First-principles data

At the GGA-PBE level, TiNb2 (P-3m1, #164) (constrained to the TiW2 lattice) shows a density of electronic states g(E) within roughly 0.2 eV on either side of the Fermi level of 1.326 states/eV per atom and a mean Fermi speed of 2.897 10⁵ m/s.
At the PBE+SOC level, hexagonal close-packed Os shows a density of electronic states g(E) within roughly 0.2 eV on either side of the Fermi level of 0.602 states/eV per atom and a mean Fermi speed of 7.691 10⁵ m/s.
According to GGA-PBEsol, RuAl2 (P4/mmm, #123) has a density of electronic states g(E) within roughly 0.2 eV on either side of the Fermi level of 0.366 states/eV per atom, a mean Fermi speed of 8.184 10⁵ m/s, a directionally averaged bare plasma frequency of 6.457 eV, an intraband plasma frequency ω_p (E ∥ ab) of 6.918 eV, a Drude plasma frequency for light polarized along c of 5.420 eV and an orientation-averaged ρλ product of 10.21 10⁻¹⁶ Ω m².
At the TPSS level, body-centered cubic Nb (under uniaxial strain of -3% in the [110] direction) shows a density of electronic states g(E) within roughly 0.2 eV on either side of the Fermi level of 1.489 states/eV per atom and a mean Fermi speed of 5.608 10⁵ m/s.
At the GGA-PBEsol level, LaGeSi (P6_3/mmc, #194) (constrained to the LaCuSi lattice) shows a density of electronic states g(E) within roughly 0.2 eV on either side of the Fermi level of 0.720 states/eV per atom, a directionally averaged bare plasma frequency of 6.110 eV, an intraband plasma frequency ω_p (E ∥ ab) of 6.534 eV, a Drude plasma frequency for light polarized along c of 5.160 eV, an orientation-averaged ρλ product of 8.461 10⁻¹⁶ Ω m² and a basal-plane ρλ of 7.706 10⁻¹⁶ Ω m².
At the r²SCAN level, MoP (P-6m2, #187) shows a density of electronic states g(E) within roughly 0.2 eV on either side of the Fermi level of 0.385 states/eV per atom and a mean Fermi speed of 6.209 10⁵ m/s.
According to r²SCAN+D4, Be (P6_3/mmc, #194) (external pressure of 1.5 GPa) has a density of electronic states g(E) within roughly 0.2 eV on either side of the Fermi level of 0.055 states/eV per atom.
At the r²SCAN level, L10 AuCu (+0.5% biaxial strain parallel to (001)) shows a density of electronic states g(E) within roughly 0.2 eV on either side of the Fermi level of 0.290 states/eV per atom, a mean Fermi speed of 11.87 10⁵ m/s, a directionally averaged bare plasma frequency of 8.847 eV, an intraband plasma frequency ω_p (E ∥ ab) of 8.959 eV, a Drude plasma frequency for light polarized along c of 8.619 eV and an orientation-averaged ρλ product of 7.837 10⁻¹⁶ Ω m².
At the GGA-PBE level, ZrMoGe2 (R-3m) (on the lattice of ZrTaGe2) shows a density of electronic states g(E) within roughly 0.2 eV on either side of the Fermi level of 0.740 states/eV per atom and a mean Fermi speed of 2.833 10⁵ m/s.
According to GGA-PBEsol, LaSe (Fm-3m, #225) (constrained to the LaTe lattice) has a density of electronic states g(E) within roughly 0.2 eV on either side of the Fermi level of 0.795 states/eV per atom, a mean Fermi speed of 5.348 10⁵ m/s, a directionally averaged bare plasma frequency of 4.629 eV and an orientation-averaged ρλ product of 13.29 10⁻¹⁶ Ω m².
At the GGA-PBEsol level, B2 YZn (-1% biaxial strain parallel to (001)) shows a density of electronic states g(E) within roughly 0.2 eV on either side of the Fermi level of 1.137 states/eV per atom, a mean Fermi speed of 2.870 10⁵ m/s, a directionally averaged bare plasma frequency of 4.095 eV, an intraband plasma frequency ω_p (E ∥ ab) of 3.944 eV, a Drude plasma frequency for light polarized along c of 4.383 eV and an orientation-averaged ρλ product of 10.69 10⁻¹⁶ Ω m².
At the GGA-PBEsol level, hexagonal close-packed Ti shows a density of electronic states g(E) within roughly 0.2 eV on either side of the Fermi level of 1.059 states/eV per atom, a mean Fermi speed of 2.601 10⁵ m/s, a directionally averaged bare plasma frequency of 3.947 eV, an intraband plasma frequency ω_p (E ∥ ab) of 3.917 eV, a Drude plasma frequency for light polarized along c of 4.006 eV and an orientation-averaged ρλ product of 11.35 10⁻¹⁶ Ω m². Measurements on Ti (P63/mmc) find a plasma energy of 2.52 eV (Drude fit by eye to infrared optical constants).
According to PBEsol+SOC, RhO2 (P42/mnm) (-4.5% biaxial strain in the (110) plane) has a density of electronic states g(E) within roughly 0.2 eV on either side of the Fermi level of 0.535 states/eV per atom.
According to r²SCAN, TaNb2C3 (P-3m1, #164) has a density of electronic states g(E) within roughly 0.2 eV on either side of the Fermi level of 0.309 states/eV per atom, a modulus of rigidity (Hill average) of 216.3 GPa, a polycrystalline Young's modulus (Hill) of 529.6 GPa, an elastic constant C11 of 596.1 GPa, an elastic constant C12 of 165.9 GPa and an elastic constant C13 of 198.7 GPa.
At the DFT-LDA level, CaZn2Sb2 (P-3m1, #164) (-0.5% biaxial strain parallel to (0001)) shows a density of electronic states g(E) within roughly 0.2 eV on either side of the Fermi level of 0.028 states/eV per atom, an energy relative to the unstrained structure of 0.369 meV per atom and an average in-plane stress (σ_xx + σ_yy)/2 (tensile > 0) of -0.551 GPa.
At the GGA-PBEsol level, B1 TaC (external pressure of 15 GPa) shows a density of electronic states g(E) within roughly 0.2 eV on either side of the Fermi level of 0.298 states/eV per atom, a mean Fermi speed of 9.927 10⁵ m/s, a directionally averaged bare plasma frequency of 8.519 eV and an orientation-averaged ρλ product of 6.779 10⁻¹⁶ Ω m². In experiments on TaC (Fm-3m) at ambient pressure, the plasma energy is 7.9 eV (fit to optical phase data).